Crystal; Symmetry; Case; lab value; Theory; Remark; Result
tetragonal Ca₂La₄Mn₂ON; I4/mmm, No. 139; -; -; PBEsol; -; average volume per atom 23.8 Å^3/atom
orthorhombic ordered In₀.₆Ga₀.₄P; Imm2, No. 44; -; -; LDA; -; calculated electronic band gap 0.61 eV
monoclinic Rb₂SrCd₂O₄; C2/m, No. 12; -; -; r²SCAN+D3(BJ); -; average electron effective mass 0.43 mₑ
InGa2Al3As6; P3m1; +3% biaxial strain in the (0001) plane; -; HSE06; -; calculated electronic band gap 1.01 eV
monoclinic HgSbO₂I; P2₁/m, No. 11; -; -; DD-r²SCANH; -; calculated electronic band gap 3.12 eV
tetragonal CoMn₂Ni; P4/mmm, No. 123; -; -; PBEsol; not the ground state; average volume per atom 10.3 Å^3/atom
tetragonal Ag₂GaBSe₄; I-4, No. 82; -; -; PET-OMAD-S (machine-learned potential); -; E_form -0.24 eV/atom
tetragonal ordered TaGe₀.₅Si₁.₅; P4mm, No. 99; -; -; LDA; -; density of electronic states g(E) within roughly 0.2 eV on either side of the Fermi level 0.270 states/eV per atom
Ta2V2C3; R3m; -; -; optPBE-vdW; -; density of electronic states g(E) within roughly 0.2 eV on either side of the Fermi level 0.534 states/eV per atom
tetragonal NaAg₄Cl₅; I4/mmm, No. 139; -; -; MVS; -; calculated direct band gap 3.191 eV
InAl2P3; Imm2; on the lattice of InAl2As3; -; GLLB-SC; doubtful; average electron effective mass 0.16 mₑ
rhombohedral Ag₅In; R32, No. 155; -; -; PBEsol; -; "elastic stiffness c33 172.8 GPa; elastic stiffness c44 24.15 GPa; Drude ħω_p (rms average over x, y and z) 7.402 eV; in-plane Drude plasma frequency 7.155 eV; ω_p ∥ c 7.871 eV; ⟨ρλ⟩ (orientational average) 10.98 10⁻¹⁶ Ω m²"
MgCdZnTeO6; R3; -; -; DD-RSH-CAM; -; calculated direct band gap 5.163 eV
tetragonal rutile SnO₂; -; -1% uniaxial strain along [001]; -; rigid-ion Morse (force field); -; "elastic strain energy 1.337 meV atom⁻¹; uniaxial stress (tension positive) -3.585 GPa"
tetragonal ordered Ba₀.₂₅Sr₀.₇₅Te; P4/mmm, No. 123; -; -; PBEsol; without LO-TO splitting; highest optical phonon frequency at Γ 132 cm^-1
hexagonal Ti₄SnN₂O; P-6m2, No. 187; -; -; PBEsol; -; E_form -1.75 eV/atom
orthorhombic KHg₂InSe₄; I222, No. 23; -; -; PBEsol; -; average volume per atom 30.1 Å^3/atom
BaZrAs2O8; P-3; -; -; SevenNet-0 (machine-learned potential); -; average volume per atom 16.7 Å^3/atom
tetragonal Ca₂Ag₃La; P4/mmm, No. 123; -; -; WC; -; calculated electronic band gap 0.00 eV
CdO; Fm-3m; +1.2% biaxial strain in the (001) plane; unstrained CdO (Fm-3m): volume 12.94 Å³/atom (diffraction); HSE06; -; average volume per atom 13.2 Å^3/atom
tetragonal TiMo₂Ru₃; P4/mmm, No. 123; on the lattice of TiTa2Ru3; -; LDA; -; density of electronic states g(E) within roughly 0.2 eV on either side of the Fermi level 1.210 states/eV per atom
monoclinic K₂AcLaSe₄; P2/m, No. 10; -; -; r²SCAN+SOC; -; average volume per atom 33.5 Å^3/atom
Ru2Si; P-62m; on the lattice of Co2Si; -; HISS; -; density of electronic states g(E) within roughly 0.2 eV on either side of the Fermi level 0.146 states/eV per atom
HP3-SiS₂; -; -; SiS2 (Ibam): formation enthalpy -0.8658 eV/atom (298 K); SCAN+rVV10; -; E_form -0.81 eV/atom